Simulation summary

We ran PET-MAD-S 1.6+D3(BJ) (machine-learned potential) on At3Sc (Cmcm) (remark: doubtful: it relaxed to a cell whose proportions differ from the given one's by over 8%) and found that its volume per atom is 36 Å3/atom.
We ran HSE06 on the magnesium chromium oxide MgCr2O5 (Cmcm) and found that its volume per atom is 12 Å3/atom.
We ran r²SCAN+rVV10 on cinnabar (HgS) (ε_[0001] = -0.75%, uniaxial) and found that its volume per atom is 24 Å3/atom. Experiment gives unstrained HgS (P3221) a volume of 23.55 Å³/atom (diffraction).
When the magnesium zirconium carbide MgZr3C (Pm-3m) is calculated with r2SCAN, the volume per atom is 19 Å3/atom.
We ran r2SCAN on Na3AsS4 (Pmn21) and found that its volume per atom is 27 Å3/atom.
When the molybdenum manganese silicide MoMn2Si (Fm-3m) is calculated with LDA, the volume per atom is 12 Å3/atom.
When the calcium cadmium copper oxide CaCdCu4O6 (Pmm2) (biaxially strained by -3% in the (100) plane) is calculated with r2SCAN, the volume per atom is 11 Å3/atom.
When the barium ruthenium iridium germanide BaRuIrGe2 (I-4m2) is calculated with LDA, the volume per atom is 20 Å3/atom.
We ran MS2 on zinc-blende GeSi (biaxially strained by +2.4% in the (110) plane) and found that its volume per atom is 22 Å3/atom.
When TiZr5 intermetallic (C2/m) is calculated with PBEsol, the volume per atom is 21 Å3/atom.
We ran r²SCAN+D3(BJ) on chalcopyrite As2CdSn and found that its volume per atom is 28 Å3/atom.
We ran HSE06 on AsCZr2 (P63/mmc) and found that its volume per atom is 16 Å3/atom.